Computed values

[r2SCAN] Mg₄Ga₁₅Al [No. 123]: PDOS(EF) of gallium 4s orbitals per eV per atom of Ga = 0.11, PDOS(EF) of gallium 4p orbitals per eV per atom of Ga = 0.29, PDOS(EF) of aluminum 3p orbitals per eV per atom of Al = 0.23
[r2SCAN] Ca3Si4 [P63/m]: ΔHf = -0.53 eV atom⁻¹ [experiment: formation enthalpy = -284.2 kJ/mol (powder, 298 K, Knudsen effusion mass spectrometry and microbalance)]
[r2SCAN+rVV10] CsBa₂Br₅ [No. 14]: dE_g/dP = -83.9 meV/GPa, calculated derivative of the band gap with respect to ln V = 1.64 eV, calculated dE_g^dir/d ln V = 1.64 eV, hydrostatic bulk modulus = 19.5 GPa
[r2SCAN] La₆CoRu [No. 148] (remark: metallic, and in good metals electrons carry most of the heat): bulk/shear modulus ratio = 2.69, longitudinal sound velocity vL = 2.85 km s⁻¹, transverse sound velocity = 1.42 km s⁻¹, mean sound speed = 1.59 km s⁻¹, Debye temperature θD = 147 K, lower limit of lattice thermal conductivity = 0.30 W/m·K